Computed values

Within r²SCAN, K3Pt5Au [Imma, orthorhombic] is found to have a calculated bandgap of 0.0 eV.
Within r²SCAN, Lu2MnO4 [Fd-3m] is found to have an atomic volume of 14 Å^3/atom.
K3AsO3S [R3c, rhombohedral] was studied in r²SCAN, where its mass density equals 2.63 g/cm³, its energy relative to competing phases equals -1 meV per atom and its cohesive energy equals 3.80 eV/atom.
Al3CrO6 [R-3, rhombohedral] was studied in r2SCAN+U, where its shear modulus equals 152 GPa and its modulus of elasticity in tension equals 379 GPa.
Within r2SCAN+rVV10, BeBO2Br [P21] is found to have a mass density of 2.69 g/cm³, an energy relative to competing phases of 79 meV per atom and a cohesive energy of 5.66 eV/atom.
CsNbBr6 [F-43m, cubic] was studied in r2SCAN+rVV10, where its atomic volume equals 37 Å^3/atom.
Be2P2O7 [C2] was studied in r2SCAN+rVV10, from the elastic constants, where its longitudinal elastic wave velocity of the polycrystalline aggregate equals 7.17 km s⁻¹, its polycrystalline transverse sound velocity equals 4.50 km s⁻¹ and its ΘD (elastic) equals 645 K.
Within r2SCAN+U, KFe4Nb3O12 [P1, triclinic] is found to have a net spin moment of 0.0 μB per atom.
Within r²SCAN, EuW2Si2C [P4/mmm] is found to have a max. atomic moment of 6.58 μ_B, a μ0M of 0.80 T, an absolute spin polarisation at the Fermi level of 15 % and an energy change from FM to the most stable non-FM ordering of 5 meV per magnetic atom.
Within r²SCAN, Rb2NaMnF6 [I4/mmm] (remark: the magnetic order is undecided) is found to have a max. atomic moment of 3.26 μ_B, a μ0M of 0.31 T and an energy change from FM to the most stable non-FM ordering of 0.0 meV per magnetic atom.
Within r²SCAN, SrP2O6 [Pc, monoclinic] is found to have a calculated Eg^dir of 5.96 eV.
Within HSE, perovskite RbCaH3 is found to have a calculated Eg^dir of 4.45 eV.
LiBaAs [P-6m2, hexagonal] was studied in r²SCAN, where its atomic volume equals 27 Å^3/atom.
UPtSi [Pnma, orthorhombic] was studied in GGA-PBE, where its net spin moment equals 0.7 μB per atom.
Within r²SCAN, MnCu2Zn [F-43m, cubic] is found to have a net spin moment of 1.0 μB per atom.
TiNbSe2 [P-3m1] was studied in r²SCAN, where its atomic volume equals 17 Å^3/atom.
Within r²SCAN, K2LiVO4 [I-4, tetragonal] is found to have a net spin moment of 0.0 μB per atom.
DyNi4B4 [P42/n, tetragonal] was studied in GGA-PBE, where its shear modulus equals 74 GPa and its modulus of elasticity in tension equals 196 GPa.
Fe2VS4 [Pc] was studied in r2SCAN+rVV10, where its calculated bandgap equals 0.1 eV.
As2S3 [P63cm, hexagonal] was studied in vdW-DF-cx, where its energy of exfoliation equals 20.9 meV/Å².
Ni2(AsO4)Cl [I41/amd, tetragonal] was studied in r2SCAN+U, where its E_f equals -1.2 eV/atom.
Within HSE, BaB2O3F2 [P321, trigonal] is found to have a calculated bandgap of 8.7 eV.
Within r2SCAN+rVV10, PtSnI8 [C2] is found to have an atomic volume of 38 Å^3/atom.
Within r²SCAN, C15 HfCo2 [Fd-3m] is found to have an atomic volume of 14 Å^3/atom. Experimentally, HfCo2 (Fd-3m) has a volume of 13.68 Å³/atom (diffraction).
Sr2ZnBi2 [Ibam, orthorhombic] was studied in GGA-PBE, where its mass density equals 6.36 g/cm³, its energy relative to competing phases equals -15 meV per atom, its cohesive energy equals 2.58 eV/atom and its N(EF) equals 0.076 per eV per atom.
Rb2HgSe2 [Ibam, orthorhombic] was studied in r2SCAN+rVV10, where its shear modulus equals 7 GPa and its modulus of elasticity in tension equals 19 GPa.
Within r²SCAN, Co(OH)2 [P212121, orthorhombic] is found to have an E_f of -1.0 eV/atom. In experiments on Co(OH)2 (phase not stated), the formation enthalpy is -539.7 kJ/mol (precipitated).
Within r²SCAN, Ni2CuSn [Fm-3m, cubic] is found to have a mass density of 9.61 g/cm³, an energy relative to competing phases of 39 meV per atom, a cohesive energy of 4.21 eV/atom and a N(EF) of 0.51 per eV per atom.
Within r²SCAN, ScTcH8 [I-4] (no spin) is found to have an E_f of -0.2 eV/atom.
Within r2SCAN+rVV10, TlAgS [P4/nmm, tetragonal] is found to have a net spin moment of 0.0 μB per atom.
Within HSE, Cd2ClF3 [Cmcm, orthorhombic] is found to have a net spin moment of 0.0 μB per atom.
Within the removal of an element (r2SCAN+U, with a rival that only a learned potential relaxed), in part estimated by learned potentials, Li2Mn2(SO4)3 [Fmm2, orthorhombic] (element: Li) is found to have an energy above the convex hull of competing phases for the host emptied of all lithium of 57 meV per atom and an energy above hull after full Li removal of 57 meV per atom.